Computed values

Calculations on the (11-20) trigonal ScBN<sub>2</sub> surface (P3m1, No. 156) (9.1 Å thick film) with vdW-DF-cx yield an electron affinity of 1.1 eV.
With HSE06 hybrid DFT, we obtain for a neutral Pd antisite on the Zr site in trigonal Hf<sub>3</sub>Zr<sub>3</sub>PdSb<sub>2</sub> (hafnium zirconium palladium antimonide) (P31m, No. 157) (27-atom simulation cell, with respect to the elemental phases) (remark: doubtful: it includes the strain energy of another functional's geometry) a defect formation energy of 1.4 eV.
With HLE16, we obtain for a neutral O vacancy (next to 2 Mg and 2 Ni) in MgNi2O5 (C2221) (32-atom cell) (remark: doubtful) a net spin moment of the cell of 0.115 μB and a largest spin moment on one atom of 1.413 μB.
Calculations on a neutral S-on-Hf antisite in a sheet of Hf2TiS6 (36-atom cell, from the pure elements) with DFT-LDA (remark: doubtful: it includes the strain energy of another functional's geometry) yield a defect formation energy of 5.8 eV.
Calculations on monoclinic Sc<sub>2</sub>TiZnN (scandium titanium zinc nitride) (P2/m, No. 10) with HSE06 hybrid DFT yield a density of states within about 0.4 eV of the Fermi level of 0.344 states/eV per atom.
Calculations on the (001) face of tetragonal Sc<sub>2</sub>NiAl<sub>4</sub>Ge<sub>2</sub> (scandium nickel aluminum germanide) (I4/mmm, No. 139) (9.3 Å thick film) with HSE06 hybrid DFT yield a calculated band gap of 0.0 eV.
With PET-OMat-S (machine-learned potential), we obtain for Y6In5Ga (Cmmm) a shear modulus (Hill average) of 19.28 GPa, a Young's modulus (Hill average) of 52.16 GPa, a Poisson's ratio (Hill average) of 0.353, a longitudinal speed of sound in a polycrystal of 3.682 km/s, a transverse speed of sound in a polycrystal of 1.755 km/s and an elastic Debye temperature of 198.3 K.
With GGA-PBEsol, we obtain for orthorhombic intermetallic CuCo<sub>2</sub>Sn<sub>2</sub> (Pmma, No. 51) a bulk modulus of 152 GPa.
Calculations on tetragonal Sc<sub>4</sub>AsP<sub>2</sub>Se (P4/mmm, No. 123) with HSEsol yield a transverse speed of sound in a polycrystal of 4.086 km/s and an elastic Debye temperature of 505.3 K.
With GGA-PBEsol, we obtain for the (001) surface of Ir2Ni (I4/mmm) (10.8 Å film) a surface energy of 3.4 J/m².
Calculations on orthorhombic intermetallic Pt<sub>3</sub>NiCu<sub>4</sub> (Amm2, No. 38) with r2SCAN+rVV10 yield a density of states within about 0.4 eV of the Fermi level of 0.772 states/eV per atom, a spin polarisation near the Fermi level of -30.72 % and a largest spin moment on one atom of 0.693 μB.
With M05-2X, we obtain for monoclinic K<sub>2</sub>SrThSe<sub>4</sub> (potassium strontium thorium selenide) (P2/m, No. 10) a calculated widest gap near the Fermi level of 5.167 eV and a calculated gap between filled and empty levels of 5.167 eV.
With BEEF-vdW, we obtain for Hf5MoCu2 (Fmmm) a density of states within about 0.4 eV of the Fermi level of 0.988 states/eV per atom.
Calculations on the (100) face of tetragonal RbCaSb (rubidium calcium antimonide) (P4/nmm, No. 129) (13.3 Å thick film) with HSE06 hybrid DFT yield a mean distance to the nearest neighbour of 3.287 Å, a distance between the film's outermost nuclei of 10.67 Å and a shortest distance between two atoms of 3.011 Å.
Calculations on substitutional Li in cubic V (Im-3m, No. 229) (1 in every 32 substituted) with r2SCAN meta-GGA yield a density of states within about 0.4 eV of the Fermi level of 1.520 states/eV per atom.
Calculations on a Sb-for-Te substitution in tetragonal AuBa<sub>2</sub>Te<sub>2</sub>F<sub>2</sub> (P-4m2, No. 115) (1 in every 8 substituted) with PET-MAD-S 1.6 (machine-learned potential) yield a substitution energy of 1.0 eV.
With HSE06 hybrid DFT, we obtain for In substituting for Sn (site 3 of 3) in BaSn3S4 (Pm) (1 in 12) (remark: doubtful: it includes the strain energy of another functional's geometry) a substitution energy of 0.5 eV.
Calculations on the (100) face of monoclinic Ni<sub>5</sub>Ge (nickel germanide) (C2/m, No. 12) (3.7 Å thick film) with r2SCAN meta-GGA yield a net moment of 0.5 μB per atom.
With HSE06 hybrid DFT, we obtain for a Cu-for-Pd substitution in orthorhombic intermetallic TaPd<sub>2</sub> (Immm, No. 71) (1 in every 18 substituted) (remark: doubtful: the cells may differ in a second way, such as a distortion that only some of them made, so their differences needn't come from the stated change) a density of states within about 0.4 eV of the Fermi level of 0.451 states/eV per atom.
Calculations on a slab cut parallel to the (101) plane of intermetallic Ti<sub>3</sub>Mo<sub>2</sub>Zn (~9 Å thick ({310} of the parent cubic lattice), outermost Ti replaced by Nb) with HSE06 hybrid DFT yield a work function of 3.5 eV.
Calculations on the (110) cubic intermetallic MgAuIn surface (F-43m, No. 216) (6.8 Å thick film) with HSE06 hybrid DFT (remark: doubtful: it includes the strain energy of another functional's geometry) yield a surface energy of 0.8 J/m².
Calculations on monoclinic Ga<sub>2</sub>Te<sub>4</sub>Se (C2/m, No. 12) with rVV10 yield an energy of formation of -0.2 eV per atom.
With SevenNet-0 (machine-learned potential), we obtain for tetragonal Hf<sub>2</sub>TaGe<sub>2</sub> (hafnium tantalum germanide) (P4/mbm, No. 127) an elastic constant C44 of 43.61 GPa, a Poisson's ratio (Hill average) of 0.366, a longitudinal speed of sound in a polycrystal of 4.145 km/s, a transverse speed of sound in a polycrystal of 1.903 km/s and an elastic Debye temperature of 243.1 K.
Calculations on Sr3GaO (Pm-3m) with WC yield a density of states within about 0.4 eV of the Fermi level of 0.701 states/eV per atom.
Calculations on a neutral S vacancy (next to 2 Mo and 1 V) in a sheet of MoVS4 (36-atom cell) with DFT-LDA yield a work function of 5.9 eV.
Calculations on the (11-20) rhombohedral Al<sub>4</sub>InP<sub>4</sub>As surface (R3m, No. 160) (5.9 Å thick film) with LAK (remark: doubtful: it includes the strain energy of another functional's geometry) yield a surface energy of 1.0 J/m².
Calculations on the (100) face of tetragonal Hf<sub>2</sub>ZrNbN<sub>4</sub> (hafnium zirconium niobium nitride) (I-4m2, No. 119) (11.2 Å thick film) with HSEsol yield a calculated band gap of 0.0 eV.
Calculations on a Ga-for-In substitution in rhombohedral BiInO<sub>3</sub> (bismuth indium oxide) (R3c, No. 161) (1 in every 8 substituted) with r2SCAN+SOC (remark: doubtful: it includes the strain energy of another functional's geometry) yield a substitution energy of -0.3 eV.
Calculations on a Ga-for-Ti substitution in ilmenite TiMgO<sub>3</sub> (1 in every 8 substituted) with PBEsol+U yield a net spin moment of the cell of 0.997 μB and a largest spin moment on one atom of 0.142 μB.
With GGA-PBEsol, we obtain for Nb2Co7 (C2/m) a lattice constant a of 4.514 Å, a lattice constant b of 7.970 Å, a lattice constant c of 6.083 Å, a density of 9.466 g/cm³, a mean distance to the nearest neighbour of 2.370 Å and a β of the conventional cell of 106.5 °. Experimentally, Nb2Co7 (C2/m) has a = 4.587, b = 8.151, c = 6.222 Å (synchrotron powder X-ray diffraction, on the paper's own axes).
Calculations on the (010) face of orthorhombic HfMoN<sub>2</sub> (hafnium molybdenum nitride) (Pnma, No. 62) (4.5 Å thick film) with rev-vdW-DF2 yield a work function of 4.0 eV.
With HSE06+D3(BJ), we obtain for a neutral Se antisite on the Te site (site 3 of 3) in triclinic Sb<sub>2</sub>SeTe<sub>2</sub> (P-1, No. 2) (calculated in a cell of 30 atoms) a calculated widest gap near the Fermi level of 0.540 eV and a calculated gap between filled and empty levels of 0.540 eV. As measured, undoped Sb2SeTe2 (alloy, R-3m) has a band gap of 0.38 eV (4.2 K, infrared transmission).